First-principles data

* ilmenite-type CaSnO<sub>3</sub>, calcium-site gadolinium, 25% Gd-doped: DFT (PBEsol) calculated largest energy gap near the Fermi level 2.601 eV, calculated ε(lowest unoccupied) − ε(highest occupied) 0.000 eV; vs observed: undoped CaSnO3 (R-3): band gap = 4.4 eV (powder, optical absorption)
* chalcopyrite MgSiAs<sub>2</sub>, silicon-site gold, 10% Au-doped: HLE17 (remark: doubtful) calculated largest energy gap near the Fermi level 1.044 eV; vs observed: undoped MgSiAs2 (I-42d): optical gap = 1.83 eV (at an unstated temperature)
* strontium bismuth zirconium oxide SrBi<sub>2</sub>ZrO<sub>6</sub> in R3, bismuth-site tin (site 2 of 2), sublattice concentration 1/8: r2SCAN+D3(BJ)-ATM calculated largest energy gap near the Fermi level 1.511 eV, calculated ε(lowest unoccupied) − ε(highest occupied) 0.750 eV
* BaSrSnO4 in Cmcm, Na substituting for Sr, 1 in 6: DFT (PBEsol) calculated largest energy gap near the Fermi level 2.750 eV, calculated ε(lowest unoccupied) − ε(highest occupied) 0.000 eV
* Cs<sub>2</sub>PuO<sub>2</sub>Cl<sub>4</sub> in C2/m: HSE06 hybrid DFT (remark: doubtful) calculated largest energy gap near the Fermi level 2.965 eV
* rock-salt SrO in Fm-3m, V substituting for Sr, 1 in 16: DFT (PBEsol) calculated largest energy gap near the Fermi level 2.234 eV, calculated ε(lowest unoccupied) − ε(highest occupied) 0.705 eV; vs observed: undoped SrO (Fm-3m): band gap = 5.7 eV
* orthorhombic K3HWOS4 in Pmn21, Nb-on-W substitution, 1 of 4 replaced: DFT (PBEsol) calculated largest energy gap near the Fermi level 2.315 eV, calculated ε(lowest unoccupied) − ε(highest occupied) 0.015 eV
* HgZn<sub>4</sub>S<sub>4</sub>Se in Cm: HSE06 hybrid DFT calculated largest energy gap near the Fermi level 1.894 eV, calculated ε(lowest unoccupied) − ε(highest occupied) 1.894 eV
* calcium manganese tungsten nitride Ca<sub>2</sub>MnWN<sub>4</sub> in Pmn2<sub>1</sub>, neutral manganese antisite on the calcium site, 32-atom simulation cell: r2SCAN50 calculated largest energy gap near the Fermi level 5.572 eV, calculated ε(lowest unoccupied) − ε(highest occupied) 5.572 eV, net spin magnetic moment per cell 5 μ_B, maximum local spin moment 4.398 μ_B
* In3Ga5P2Sb6 in Pmm2, As substituting for P (next to 2 Ga and 2 In), 1 in 4: HSE12+SOC calculated largest energy gap near the Fermi level 0.386 eV, calculated ε(lowest unoccupied) − ε(highest occupied) 0.386 eV
* LaSc3O6 in R3, Lu substituting for La, 1 in 4: HSEsol calculated largest energy gap near the Fermi level 5.954 eV, calculated ε(lowest unoccupied) − ε(highest occupied) 5.954 eV
* high-pressure clinoenstatite (MgSiO3) in C2/c: MGGAC calculated largest energy gap near the Fermi level 6.046 eV, calculated ε(lowest unoccupied) − ε(highest occupied) 6.046 eV; vs observed: MgSiO3 (enstatite, Pbca): band gap = 8.8 eV (300 K, normal-incidence specular reflectance)